Sr2TiAlO6 (Fm-3m, no. 225) was studied in PBEsol, where its K_0 equals 173 GPa.
Within PBEsol, Mg2LiInS4 (I-42m, no. 121) is found to have a θ_D from the mean sound velocity of 294.3 K.
Mn8CN (Fm-3m, no. 225) was studied in HSE06, where its mean atomic volume equals 14 A^3/atom.
Within HSE06, CaPb2Br6 (R-3m, no. 166) is found to have a computed energy band gap of 3.5 eV.
Within HSE12s+SOC, Cr3Si (Pm-3n, no. 223) is found to have a density of states N(E) averaged over approximately E_F ± 0.4 eV of 0.473 states/eV per atom.
Rb2TlInO4 (P2/m, no. 10) was studied in r²SCAN0, where its computed E_g^dir equals 3.697 eV.
Within r²SCAN, Tl3In2Cl2Br3 (Cm) (-1.2% biaxial strain in the (001) plane) is found to have a mean atomic volume of 35 A^3/atom.
Within r²SCAN+rVV10, WSn2SSe5 (P3m1, no. 156) is found to have a lowest optical phonon frequency at Γ (imaginary shown as negative) of 19.28 cm-1.
Within PBEsol, Nb3Au2 (I4/mmm) (+3% uniaxial strain along [100]) is found to have a mean atomic volume of 17 A^3/atom. In the lab, unstrained Nb3Au2 (I4/mmm) shows a volume of 17.34 Å³/atom (diffraction).
Ba2SrMgO (P4/mmm) was studied in HSE06, where its K_0 equals 28 GPa.
Within r²SCAN, AuZn5 (P-62m, no. 189) (at 2.5 GPa) is found to have a mean atomic volume of 14 A^3/atom.
InAl3AsPSb2 (Cm) was studied in SCAN0, where its mean atomic volume equals 26 A^3/atom.
Within r²SCAN+D3(BJ), Ti2GeAsTe2 (P-4m2, no. 115) is found to have a heat of formation of -0.7 eV/atom.
Within PBEsol, BaSr3CaTe5 (Cm, no. 8) is found to have a density of 4.951 g/cm3, a mean nearest-neighbour distance of 3.255 Å, a cell parameter a of 15.51 Å, a b-axis length of 4.678 Å, a cell parameter along the c axis of 11.46 Å and a β angle of the conventional unit cell of 119.5 °.
ZrTiO4 (I-4m2, no. 119) was studied in r²SCAN+D3(BJ)-ATM, where its mean atomic volume equals 13 A^3/atom.
YPt3P (P4mm, no. 99) was studied in r²SCAN, where its heat of formation equals -1.1 eV/atom.